Computed values

According to PBEsol, tetragonal Cu2MnGaSe4 in I-4 has a lattice constant a of 5.522 Å, a unit cell dimension c of 11.19 Å, a ρ_calc of 5.525 g cm⁻³, a nearest-neighbor distance averaged over all atoms of 2.389 Å, a minimum first-shell distance around Ga of 2.428 Å and a maximum first-shell bond length around gallium of 2.428 Å.
According to GFN1-xTB (tight binding), MoSeS in P-6m2 (remark: doubtful: it relaxed to a cell whose proportions differ from the given one's by over 8%) has an average volume per atom of 19.1 A^3/atom.
At the PBE level, tetragonal LiBeP in P4/nmm (on the lattice of LiBeAs) shows a modulus of rigidity (Hill average) of 28.77 GPa, a VRH-averaged elastic modulus E of 69.47 GPa, a single-crystal elastic constant C11 of 122.0 GPa, a single-crystal elastic constant C12 of 0.83 GPa and a single-crystal elastic constant C13 of 11.98 GPa.
At the PBE level, monoclinic PbMg3Se2Te2 in Pm shows a heat of formation of -0.84 eV atom⁻¹.
In experiments on unstrained NaCl (Fm-3m), the band gap is 9.0 eV (approximate value). According to GW (G0W0@PBE), rocksalt sodium chloride in Fm-3m (+3% uniaxial strain along [111], other dimensions held) has a calculated energy gap of 7.95 eV.
At the HSEsol level, Mn2ZnS3 in Immm (+4.5% uniaxial strain along [001]) (remark: not the ground state) shows a net magnetization of 1.67 μ_B/atom.
At the PBE level, chalcopyrite copper aluminum diselenide shows a heat of formation of -0.65 eV atom⁻¹.
According to PW91+U, tetragonal Sr2ZrTiO6 in P4mm (at 4 GPa) has a calculated energy gap of 2.99 eV.
In experiments on unstrained GaPO4 (P3121), a = 4.873, c = 11.032 Å (173 K, diffraction) and the density is 3570 kg/m³. At the PBE level, berlinite-type gallium phosphate (+0.75% biaxial strain in the (0001) plane) shows a lattice constant a of 5.047 Å, a unit cell dimension c of 11.21 Å, a ρ_calc of 3.316 g cm⁻³, a nearest-neighbor distance averaged over all atoms of 1.596 Å, a minimum first-shell distance around P of 1.547 Å and a maximum first-shell bond length around phosphorus of 1.548 Å.
In experiments on ZrN (Fm-3m), the bulk modulus is 216 GPa (single crystal, from measured single-crystal elastic constants). According to PBEsol, rock-salt ZrN in Fm-3m has a B_0 of 270 GPa.
In the lab, Fe2SiO4 (Pnma) shows an ordered moment of 4 μB (for Fe, 4.2 K, Fe I site). According to r2SCAN, orthorhombic Fe2SiO4 (iron orthosilicate) in Pnma has a max. atomic spin moment m_s of 3.640 μB.
Experimentally, SiO2 (high-cristobalite, Fd-3m) at ambient pressure has a = 7.13 Å. Experimentally, SiO2 (β-cristobalite (high), Fd-3m) at ambient pressure has a density of 2.2 g/cm³ (high-temperature phase). At the PBE level, SiO2 in Fd-3m (at 4.5 GPa) shows a lattice constant a of 7.392 Å, a ρ_calc of 1.976 g cm⁻³, a nearest-neighbor distance averaged over all atoms of 1.600 Å, a minimum first-shell distance around O of 1.600 Å, a maximum first-shell bond length around oxygen of 1.600 Å and a change in cell volume of -2.895 %.
In the lab, unstrained K3NbO8 (I-42m) shows c = 7.872 Å (powder X-ray diffraction). According to r2SCAN, K3NbO8 in I-42m (+3.6% biaxial strain in the (100) plane) has a unit cell dimension c of 8.025 Å, a ρ_calc of 2.959 g cm⁻³, a nearest-neighbor distance averaged over all atoms of 1.845 Å, a minimum first-shell distance around Nb of 2.010 Å, a maximum first-shell bond length around niobium of 2.063 Å and an out-of-plane strain normal to (100) of -1.691 %.
According to r2SCAN, an atomically thin sheet of TaPtS4 has a lowest optical phonon frequency at Γ (imaginary shown as negative) of -87.92 1/cm.
At the revPBE+D3(BJ) level, AlB3N3As in P3m1 (at 1 GPa) shows a density of states within about 0.2 eV of the Fermi energy of 0.211 states/eV per atom.
At the r2SCAN level, rhombohedral Ti2Nb3N5 in R-3m (+1% biaxial strain in the (11-20) plane) shows a density of states within about 0.2 eV of the Fermi energy of 0.453 states/eV per atom.
According to LDA, hexagonal MoPb2 in P6422 (-1.5% uniaxial strain along [1-100]) has an average volume per atom of 21.2 A^3/atom.
According to PBE+U, orthorhombic KCo3F10 in Pma2 has a heat of formation of -2.29 eV atom⁻¹.
According to PBEsol, rhombohedral Sc2PbSnO6 in R3 has a CBM effective mass of 0.75 m0.
According to PBEsol, Ba6N2PSb in P4/mmm has a lowest optical phonon frequency at Γ (imaginary shown as negative) of -177.0 1/cm.
According to PET-OMAD-S (machine-learned potential), cubic Cu3GaN in Pm-3m has a lowest optical phonon frequency at Γ (imaginary shown as negative) of -72.02 1/cm.
According to PBEsol, Ga3AlN4 in Pm (-1% biaxial strain in the (001) plane) has an average volume per atom of 11.0 A^3/atom.
At the PBEsol level, PtPd2NiSi4 in P4mm (-2.4% biaxial strain in the (001) plane) (remark: doubtful: the k-mesh, or the interpolation on it, may be too coarse) shows a density of states within about 0.2 eV of the Fermi energy of 0.277 states/eV per atom.
When LiI (Fm-3m) is measured, the volume is 27.00 Å³/atom (diffraction). According to LDA, cubic LiI (lithium iodide) in Fm-3m has an average volume per atom of 24.5 A^3/atom.
At the PBEsol level, monoclinic Mg5CdO6 in Cm (on the lattice of Mg5ZnO6) shows a harmonic average of the effective mass of holes over crystal directions of 2.778 m0.
According to LDA, an atomically thin sheet of In2S3 (indium(III) sulfide) (on the lattice of Sb2S3) has a CBM effective mass of 0.26 m0.
At the PBEsol level, orthorhombic CsBaI3 in Pnma (-2.25% uniaxial strain along [001], other dimensions held) shows a harmonic average of the effective mass of holes over crystal directions of 0.958 m0, an E_strained − E_unstrained of 1.007 meV/atom and an axial stress under uniaxial loading (tensile positive) of -0.261 GPa.
According to PBEsol, orthorhombic Mn2Fe2N in Cmmm (-2.25% uniaxial strain along [001]) has a density of states within about 0.2 eV of the Fermi energy of 1.248 states/eV per atom, a DOS spin polarization near E_F of 3.98 %, a max. atomic spin moment m_s of 1.732 μB, an E_strained − E_unstrained of 3.346 meV/atom and an axial stress under uniaxial loading (tensile positive) of -4.603 GPa.
Experiment gives unstrained PbI2 (P-3m1) a band gap of 2.32 eV (298 K, direct). At the GW (G0W0@LDA) level, 2H-lead(II) iodide (-2.25% biaxial strain in the (0001) plane, other dimensions held) shows a calculated direct band gap of 3.023 eV.
At the PBEsol level, monoclinic MgCdZn2S4 in Cm shows a heat of formation of -0.90 eV atom⁻¹.
At the PBEsol level, trigonal InGaAlP3 in P3m1 (on the lattice of InGaAlAs3) shows a single-crystal elastic constant C13 of 13.87 GPa, a single-crystal elastic constant C33 of 110.0 GPa, a single-crystal elastic constant C44 of 34.54 GPa, a VRH Poisson's ratio of 0.169, a longitudinal sound velocity v_l (polycrystalline) of 5.291 km s⁻¹ and a transverse sound velocity v_t of the polycrystalline aggregate of 3.340 km s⁻¹.
In experiments on unstrained Fe0.5Ni0.5 (alloy, Fm-3m), the ordered moment is 2.6 μB (for Fe, neutron diffraction and magnetometry). According to PBE, L10 NiFe (-4.5% biaxial strain in the (001) plane) has a density of states within about 0.2 eV of the Fermi energy of 0.741 states/eV per atom, an avg. Fermi velocity v_F of 4.067 10⁵ m/s, a DOS spin polarization near E_F of -17.59 %, a max. atomic spin moment m_s of 2.346 μB, an E_strained − E_unstrained of 44.85 meV/atom and an average in-plane stress (tensile positive) of -14.90 GPa.